{"compound": "AlNiSi", "space_group": "P3m1", "method": "r2SCAN", "compression modulus [GPa]": 150}
{"compound": "WCo3N4", "space_group": "Pmn21", "method": "r2SCAN", "compression modulus [GPa]": 144}
{"compound": "Ta3Zn2BiO12", "space_group": "P-421m", "method": "r2SCAN", "crystal density [g/cm3]": 8.40, "E_hull (compound itself excluded from the hull) [meV atom⁻¹]": 49, "crystal binding energy relative to isolated atoms [eV atom⁻¹]": 5.85}
{"compound": "GaCaB3O7", "space_group": "Cmme", "method": "derived from a search for surface states (r2SCAN)", "remark": "may differ on a face or cut of like energy", "semi-local surface gap normalised to the bulk value, Eg,surf/Eg,bulk [%]": 84}
{"compound": "MoSr5O8", "space_group": "Pnnm", "method": "HSE06", "calculated Eg [eV]": 2.9}
{"compound": "TiGeTe", "space_group": "P4/nmm", "method": "r2SCAN", "cell volume per atom [Å³/atom]": 22}
{"compound": "GeSe2", "space_group": "P42/nmc", "method": "r2SCAN+rVV10", "formation energy per atom [eV atom⁻¹]": -0.3, "measured": "GeSe2 (P21/c): formation enthalpy = -0.353 eV per atom (by combustion calorimetry in fluorine)"}
{"compound": "CsNdTe2", "space_group": "P63/mmc", "method": "vdW-DF-cx", "cell volume per atom [Å³/atom]": 41, "measured": "CsNdTe2 (R-3m): volume = 40.78 Å³/atom (diffraction)"}
{"compound": "NbZrC2", "space_group": "P63/mmc", "system": "(10-11) surface plane", "method": "r2SCAN", "work function Φ [eV]": 3.7}
{"compound": "Y3Si6N10F", "space_group": "P4bm", "system": "no spin", "method": "r2SCAN", "formation energy per atom [eV atom⁻¹]": -1.5}
{"compound": "In2NaKS4", "space_group": "R-3m", "method": "the study of doping limits (r2SCAN, against HSE06's band edges)", "p-type doping limit relative to the valence band maximum [eV]": 0.70, "CBM energy minus n-type Fermi-level pinning energy [eV]": 0.60}
{"compound": "V2NiF12", "space_group": "R-3", "method": "r2SCAN+U+rVV10", "barrier height for layer gliding [meV Å⁻²]": 1.47}
{"compound": "Al2Cd15Mg2Si6O32", "space_group": "P-1", "method": "r2SCAN", "crystal density [g/cm3]": 5.59, "E_hull (compound itself excluded from the hull) [meV atom⁻¹]": 51, "crystal binding energy relative to isolated atoms [eV atom⁻¹]": 4.67}
{"compound": "Zn7Cu4PdRh4Ge2", "space_group": "P4/mmm", "method": "r2SCAN", "compression modulus [GPa]": 162}
{"compound": "KLiCdTe2", "space_group": "Cmc21", "method": "r2SCAN+rVV10", "cell volume per atom [Å³/atom]": 31}
{"compound": "W19KN30", "space_group": "P-62m", "method": "r2SCAN", "crystal density [g/cm3]": 11.21, "E_hull (compound itself excluded from the hull) [meV atom⁻¹]": 69, "crystal binding energy relative to isolated atoms [eV atom⁻¹]": 6.41, "Fermi-level density of states [per eV per atom]": 0.14}